At the GW (G₀W₀@r2SCAN) level, tellurium disulfide in C2 shows a computed electronic band gap of 1.83 eV. At the PET-OMAD-S (machine-learned potential) level, Si3GeSn2 in I-4m2 shows a bulk modulus K of 63 GPa. At the GFN1-xTB (tight binding) level, B4P3Sb in Amm2 (+1.5% uniaxial strain along [001], other dimensions held) shows a strain-induced change in total energy of 2.440 meV atom⁻¹ and a σ (uniaxial, tension positive) of 3.955 GPa. According to SevenNet-0+D3(BJ) (machine-learned potential), In2Al3N5 in R3m has an average volume per atom of 12.5 Å3/atom. According to r2SCAN meta-GGA, Li4Ag3AuS4 in C2/m has a computed electronic band gap of 1.98 eV. According to r2SCAN meta-GGA, TaLuYAsO8 in I-4m2 has a total (electronic + ionic) dielectric constant of 10.9. At the r2SCAN meta-GGA level, InTlThF6 in P-6 (+1.5% biaxial strain in the (0001) plane) (remark: without LO-TO splitting) shows an ω_max(Γ) of 435 cm⁻¹. According to r2SCAN meta-GGA, zirconium trialuminide in P4/mmm has an average volume per atom of 17.8 Å3/atom. In experiments on Al3Zr (I4/mmm), the volume is 17.26 Å³/atom (diffraction). According to HSE06 hybrid DFT, Sn6NiCoRe4 in Immm has a computed electronic band gap of 0.00 eV. At the SevenNet-0 (machine-learned potential) level, TiLuSbO6 in P312 (remark: without LO-TO splitting) shows an ω_max(Γ) of 649 cm⁻¹. According to r2SCAN meta-GGA, ordered Pb2CdSe1.5S1.5 in C2 has a computed electronic band gap of 0.74 eV. According to r2SCAN meta-GGA, Zn4SSe3 in P-43m (at 6 GPa) has a lattice thermal conductivity at 300 K, averaged over x, y and z of 17.24 W/m·K and an average κL at 300 K (isotopically pure) of 18.13 W/m·K. At the DFT (PBEsol) level, Sn3CaSrO8 in Cm shows a shear sound speed (polycrystalline) of 2.901 km/s and an elastic-constant Debye temperature TD of 398.0 K. At the PET-MAD-S 1.6 (machine-learned potential) level, NiAs-type TiSe in P63/mmc (-1% biaxial strain in the (11-20) plane) shows a strain-induced change in total energy of 2.389 meV atom⁻¹ and an average in-plane stress (tensile positive) of -2.218 GPa. At the HSE06 hybrid DFT level, In3B3As4Sb2 in P3m1 (remark: doubtful: it includes the strain energy of another functional's geometry) shows a formation energy from the elements of 0.28 eV atom⁻¹. At the HSE06 hybrid DFT level, ordered K0.5Li0.5BeP in P-3m1 shows a computed electronic band gap of 2.13 eV. At the HSE06 hybrid DFT level, Ni3Co in C2/m (remark: doubtful: the cell isn't fully relaxed) shows a computed electronic band gap of 0.00 eV. According to r2SCAN+rVV10, chalcopyrite SnMgP2 has a computed electronic band gap of 1.75 eV. At the PET-OMAD-S (machine-learned potential) level, ordered LaRuGe0.5Si0.5 in P4mm (at 4 GPa) shows a softest optical mode frequency at q = 0 (negative if unstable) of 84.62 cm⁻¹. According to DFT-LDA, BiAu2In in Pm (remark: doubtful: it includes the strain energy of another functional's geometry) has a formation energy from the elements of -0.12 eV atom⁻¹. According to DFT (PBEsol), CsCl-type AlIr (remark: without LO-TO splitting) has an ω_max(Γ) of 294 cm⁻¹. According to DFT (PBEsol), Al2SSeTe in Cm (remark: doubtful) has a mean high-frequency relative permittivity of 6.556, a lattice thermal conductivity at 300 K, averaged over x, y and z of 6.100 W/m·K, an average κL at 300 K (isotopically pure) of 6.297 W/m·K and a mean long-wavelength refractive index of 2.560. At the DFT (PBEsol) level, PbSe2 in I4/mcm (+0.75% uniaxial strain along [100]) shows a softest optical mode frequency at q = 0 (negative if unstable) of -47.92 cm⁻¹. At the DFT-LDA level, PdNaCsH2 in I4mm (-1.5% biaxial strain in the (001) plane) shows an average volume per atom of 19.7 Å3/atom. According to HISS, K2TeS2 in Cmc21 (on the lattice of Rb2TeS2) has a computed minimum vertical band gap of 2.347 eV. According to DFT (PBEsol), scandium oxyorthosilicate in Cmc2_1 has an average electron effective mass of 1.84 mₑ. At the PET-MAD-S 1.6 (machine-learned potential) level, Nb3Ta3As3Sb2P in C2 (at 2 GPa) shows an average volume per atom of 18.2 Å3/atom. According to GW (G₀W₀@PBEsol), AuZrMgLi in F-43m has a computed minimum vertical band gap of 0.662 eV. At the HSE06 hybrid DFT level, zinc blende cadmium(II) sulfide in F-43m (+2.4% uniaxial strain along [111], other dimensions held) shows a computed minimum vertical band gap of 1.702 eV. In experiments on unstrained CdS (sphalerite, F-43m), the band gap is 2.42 eV (298 K). According to TPSSh, Ba4SbICl4 in Cm has a computed electronic band gap of 2.25 eV. At the DFT (PBEsol) level, Cd2ZnSe2Te in I-4m2 shows a computed minimum vertical band gap of 0.482 eV. According to DFT (PBEsol), RuZr2Si2 in Immm (remark: without LO-TO splitting) has an ω_max(Γ) of 445 cm⁻¹.